r²SCAN+D4 run on HCl (hydrogen chloride) in No. 176 finished: volume per atom = 19.7 Å^3/atom [experiment: HCl (Cmc21): volume = 19.77 Å³/atom (diffraction)]
a learned potential, which relaxed it where DFT didn't run on IOsY in No. 164 finished: MLIP-optimized volume = 28.88 Å^3/atom, formation energy ΔEf predicted by a machine-learned interatomic potential (MLIP) for its own relaxed structure = -0.853 eV atom⁻¹, energy relative to competing phases after MLIP-only relaxation = 62 meV atom⁻¹
the Bethe-Salpeter equation (on r²SCAN's bands) run on double perovskite AlH6K2Na finished: BSE binding energy of the lowest singlet exciton = 0.628 eV
r²SCAN+rVV10 run on HgISr in No. 129 finished: E_f = -1.12 eV atom⁻¹
HSE06 run on BiSb(AsO4)2 in Pm finished: calculated smallest direct band-gap energy Eg,dir = 4.75 eV
r2SCAN run on Cl2O6V2Zr in No. 164 finished: static relative permittivity = 13.6
r²SCAN+rVV10 run on Br3Hg2SSi in No. 2 finished: calculated electronic band gap = 1.99 eV
r2SCAN run on Na3Sc7S12 in C2/m finished: net spin moment = 0.00 μ_B/atom
PBEsol, of the electrons alone, at long wavelengths run on Cl7Li3Sn2 in No. 8 finished: refr. index = 2.092, birefringence Δn = 0.146
r2SCAN run on AsCsGaGe5Te in No. 38 finished: E_f = -0.23 eV atom⁻¹
r²SCAN, averaged at 300 K run on PbZrO3 (lead zirconate) in No. 38 finished: avg. mh* = 0.66 m_e
r2SCAN run on LiGeP in P63mc finished: volume per atom = 18.8 Å^3/atom